| Formula | Symmetry | System | lab value | Theory | Remark | Result |
|---|---|---|---|---|---|---|
| gold (Au) | - | - | a = 4.08 Å (fcc) | PBE+D3 | - | unit-cell edge length a 4.102 Å |
| Cu12S13Sb4 | I-43m, No. 217 | - | formation enthalpy = -929 kJ/mol (at 298 K, by electromotive force measurements) | BLYP | - | formation energy from the elements -0.26 eV/atom |
| neodymium sesquitelluride (Nd2Te3) | Pnma, No. 62 | - | a = 12.186, b = 4.387, c = 11.869 Å (153 K, diffraction, on the paper's own axes) | BEEF-vdW | - | unit-cell edge length a 12.427 Å; unit-cell parameter b 4.452 Å; cell length c 12.143 Å |
| Mn5Si3-type Zr5Si3 | P63/mcm | - | Debye temperature = 434 K (calorimetric, low-temperature specific heat) | revPBE | - | longitudinal sound velocity 6.38 km s⁻¹; transverse acoustic velocity 3.77 km s⁻¹; θ_Debye 461 K |
| MgO5Te2 | Pbcn, No. 60 | - | static permittivity = 10.5 (ceramic, at 5.3 GHz) | HSEsol | - | total (electronic + ionic) dielectric constant 14.4 |
| B2 AlSc | - | - | - | B3LYP | - | mean atomic volume 19.3 Å3/atom |
| sodium iridate (Na2IrO3) | C2/m, No. 12 | - | - | B3LYP | - | formation energy from the elements -1.39 eV/atom |
| alpha-tin(II) selenide | Pnma, No. 62 | - | bulk modulus = 31.1 GPa (alpha-SnSe, GeS type, orthorhombic Pnma, synchrotron powder XRD in DAC) | r2SCAN, Reuss's bound, as under hydrostatic pressure | - | bulk modulus K 22 GPa |
| zinc gallium oxide spinel | - | - | - | LAK | - | formation energy from the elements -2.07 eV/atom |
| LaAu2Ge2 | I4/mmm | - | a = 4.422, c = 10.45 Å (ThCr2Si2-type tetragonal, 300 K, powder XRD) | r2SCAN+D3 | - | unit-cell edge length a 4.438 Å; cell length c 10.450 Å |
| baryte (barium sulphate) | - | r2SCAN-optimized structure | formation enthalpy = -1473 kJ/mol (barite, 298 K) | RPA | - | formation energy from the elements -2.44 eV/atom |
| Cs2HgSe2 | Pbam, No. 55 | - | volume = 39.83 Å³/atom (100 K, diffraction) | r2SCAN+D4 | - | mean atomic volume 41.0 Å3/atom |
| Ca4GdO(BO3)3 | Cm | - | volume = 12.49 Å³/atom (diffraction) | r2SCAN+D3 | - | mean atomic volume 12.4 Å3/atom |
| Li3NiCoMnO6 | C2 | - | - | HSEsol | - | highest vibrational frequency at Γ including longitudinal-transverse optical splitting 730 cm-1 |
| β-sodium ferrite | - | - | NaFeO2 (R-3m): saturation moment per atom = 1.25 μB (in a saturating field, pulsed-field magnetization to 25 T) | GGA-PBE | in its own antiferromagnetic order | total magnetic moment per atom 0.00 μ_B/atom |
| CsInTe2 | C2/c, No. 15 | - | - | r2SCAN0 | - | unit-cell edge length a 12.499 Å; unit-cell parameter b 12.500 Å; cell length c 18.224 Å; β 99.86 deg |